First-principles data

Q: What does PW91 give for LuBa2Cu3O6 (space group P4/mmm) (+0.8% uniaxial strain along [001]) (remark: doubtful)?
A: The near-Fermi-level density of states (DOS, window half-width ≈ 0.4 eV) is 0.270 states/eV per atom.

Task: estimate the DFT (PBE) result for Ca2MgZn3O6 (space group R3, #146) (biaxially strained by -1% in the (0001) plane).
Answer: length of lattice vector a 5.951 Å, cell length c 16.20 Å, density 3.975 g cm⁻³, mean distance to the closest neighbouring atom 2.021 Å, shortest center-to-vertex distance in the Ca coordination polyhedron 2.176 Å and longest Ca bond length in the first coordination shell 2.514 Å

Task: estimate the DFT (r2SCAN) result for KScHf2O6 (space group P4/mmm, #123).
Answer: length of lattice vector a 4.022 Å, cell length c 8.114 Å, density 6.795 g cm⁻³ and mean distance to the closest neighbouring atom 2.166 Å

Task: estimate the SevenNet-l3i5 (machine-learned potential) result for B1 ScN.
Answer: incompressibility 199 GPa
Measurements on ScN (Fm-3m) find a bulk modulus of 221 GPa (powder, synchrotron XRD in a diamond anvil cell to 53.9 GPa).

Q: What does PET-OMat-S (machine-learned potential) give for diamond cubic Si (space group Fd-3m, #227)?
A: The volume is 20.4 A^3/atom.
In experiments on it, the volume is 20.02 Å³/atom (298 K, diffraction).

Q: What does MS2 give for HfZr2Ti2N5 (space group R-3m, #166) (+2% uniaxial strain parallel to [0001])?
A: The near-Fermi-level density of states (DOS, window half-width ≈ 0.2 eV) is 0.352 states/eV per atom.

Q: What does GW (G0W0 from PBE) give for LiH (space group Fm-3m, #225) (biaxially strained by +1% in the (001) plane)?
A: The theoretical VBM–CBM gap is 4.74 eV.

Task: estimate the DFT (PBE) result for pre-perovskite PbTiO3 (space group I4/m, #87).
Answer: CBM effective mass 1.11 m0

Task: estimate the DFT (r2SCAN) result for Pb2ZrHfO6 (space group R3m, #160) (-0.8% uniaxial strain parallel to [0001]).
Answer: theoretical lowest direct bandgap 3.493 eV

Task: estimate the DFT (PBE) result for MoMg (space group Pm-3m, #221).
Answer: volume 17.0 A^3/atom

Q: What does WC give for an ultrathin sheet of TiF3 (biaxial in-plane strain ε = -2%)?
A: The net magnetization is 0.25 μB/atom.

Task: estimate the PBE+D3(BJ) result for TiMoS2Se2 (space group P3m1, #156) (+1% uniaxial strain parallel to [11-20]).
Answer: length of lattice vector a 3.289 Å, cell length c 24.32 Å, density 5.301 g cm⁻³, mean distance to the closest neighbouring atom 2.462 Å, shortest center-to-vertex distance in the S coordination polyhedron 2.396 Å and longest S bond length in the first coordination shell 2.429 Å

Task: estimate the DFT (PBE) result for RbYTiO4 (space group I4mm) (remark: doubtful).
Answer: CBM effective mass 1.12 m0

Q: What does DFT (PBEsol) give for MnSnTa2O8 (space group C2/m, #12) (biaxially strained by +1.6% in the (100) plane)?
A: The max. atomic spin moment m_s is 4.327 Bohr magnetons, the strain energy is 2.415 meV atom⁻¹ and the avg. in-plane stress (+ = tension) is 1.799 GPa.

Q: What does DFT (PBE) give for CSi9 (space group I-4, #82)?
A: The theoretical VBM–CBM gap is 0.76 eV.

Q: What does DFT (PBEsol) give for TiHf2NbO8 (space group Pmmm, #47) (biaxially strained by -1.2% in the (100) plane)?
A: The volume is 11.6 A^3/atom.